Computed values

chalcopyrite zinc germanium arsenide in I-42d / B3LYP / lattice parameter a 5.783 Å / unit-cell parameter c 11.405 Å; vs observed: a = 5.672, c = 11.153 Å (chalcopyrite, 298 K)
fluorite calcium fluoride / r²SCAN+D4 / bulk modulus K 91 GPa; vs observed: bulk modulus = 88 GPa (cubic, polycrystal, 293 K)
Sr-122 in I4/mmm / r²SCAN+D4 (remark: the same as without the splitting, since it is a metal in r²SCAN+D4) / highest zone-center phonon frequency with LO-TO splitting 261 cm^-1
hcp erbium metal / vdW-DF3-opt2 / bulk modulus K 46 GPa; vs observed: bulk modulus = 41.1 GPa (298 K, isothermal)
Li2In2SiSe6 in Cc / HSE06 / lattice parameter a 12.766 Å / length of lattice vector b 7.483 Å / lattice parameter β 109.66 degrees; vs observed: a = 12.621, b = 7.379, c = 12.58 Å (single crystal, 296 K, single-crystal diffraction, on the paper's own axes)
RbAuI3 in C2/m / B3LYP (remark: it relaxed far from the starting structure) / enthalpy of formation -0.8 eV/atom
cubic silicon pyrophosphate in Pa-3 / revPBE (remark: without LO-TO splitting) / highest Γ-point phonon frequency 1291 cm^-1; vs observed: highest zone-centre phonon = 1234 cm⁻¹ (cubic, polycrystal, Ag mode, Raman spectroscopy)
LaNi in Cmcm / r²SCAN+rVV10 / cohesion energy 4.82 eV/atom
weissbergite (TlSbS2) in P-1 / PBE+D3 / lattice parameter a 6.097 Å / length of lattice vector b 6.321 Å / unit-cell parameter c 11.758 Å / unit cell angle ∠(b, c) 102.30 degrees / lattice parameter β 97.33 degrees / angle between the a and b axes 104.65 degrees; vs observed: a = 6.123, b = 6.293, c = 11.838 Å (on the paper's own axes)
LaVI5O16 in P2_1/c / BLYP / enthalpy of formation -0.9 eV/atom
ferric selenite in P6_3/m / revTPSS / calculated band-gap energy 1.4 eV
iron digermanide in I4/mcm / r2SCAN / cell volume per atom 14 Å³ per atom